crystal	space group	case	theory	remark	result	experiment
Zr2IrCo3	R-3m	-	DFT (PBEsol)	-	enthalpy of formation -0.5 eV atom⁻¹	-
Sc2HfAu	P4/mmm	-	vdW-DF-cx	without LO-TO splitting	maximum zone-center phonon frequency (no LO-TO splitting) 220 cm-1	-
Ca2V2O7	P-1	-	hybrid DFT (HSE06)	-	theoretical minimum vertical band gap 4.590 eV	band gap 2.67 eV (powder, UV-visible absorption edge)
Al2Ga2P2BiSb	Pmm2	-	HISS	-	elastic-constant Debye temperature T_D 336.8 K	-
BaSi2	P4_332	under biaxial strain of -2.4% in the (001) plane	DFT (r2SCAN)	-	elastic strain energy 9.636 meV atom⁻¹; mean in-plane stress (negative in compression) -2.574 GPa	-
ScAuAg	I4mm	uniaxially strained by +2% along [110], zero transverse strain	DFT (r2SCAN)	without LO-TO splitting	maximum zone-center phonon frequency (no LO-TO splitting) 212 cm-1	-
AgInCl4	I-4	-	DFT (PBEsol)	-	enthalpy of formation -0.9 eV atom⁻¹	-
ScTlSnBr6	P312	-0.75% strain applied along the [1-100] axis	DFT (PBEsol)	-	theoretical minimum vertical band gap 2.521 eV	-
RhCo4	I4/m	-	HSE03	-	mean atomic volume 12 Å3/atom	-
CsWBr6	R-3m	under biaxial strain of +1.5% in the (0001) plane	SevenNet-l3i5 (machine-learned potential)	without LO-TO splitting	maximum zone-center phonon frequency (no LO-TO splitting) 210 cm-1	-
BaSrCuSb2	Cmc2_1	-	MACE-MPA-0 (machine-learned potential)	-	enthalpy of formation -0.7 eV atom⁻¹	-
LiBaTlSb2	I-4m2	-	LAK	doubtful: it includes the strain energy of another functional's geometry	enthalpy of formation -0.6 eV atom⁻¹	-
Zr3NbN4	Pm-3m	-	vdW-DF-cx	-	density of states within about 0.2 eV of the Fermi energy 0.399 states/eV per atom	-
KSnAs	P3m1	-	DFT (r2SCAN)	-	mean atomic volume 32 Å3/atom	KSnAs (P63mc): volume 31.13 Å³/atom (diffraction)
alpha-Ta2C	P-3m1	-0.8% biaxial strain in the (11-20) plane	DFT (LDA)	-	mean atomic volume 13 Å3/atom	unstrained Ta2C (P-3m1): volume 13.77 Å³/atom (293 K, diffraction)
LaBrClI	Pm	-	hybrid DFT (HSE06)	without LO-TO splitting	maximum zone-center phonon frequency (no LO-TO splitting) 207 cm-1	-